BiSbSe2Te in #160, two-dimensional crystal, 1-layer; HSE06; calculated band gap: 1.37 eV; vs expt.: bulk BiSbSe2Te (alloy, R-3m): band gap = 0.16 eV (300 K, onset of infrared transmittance)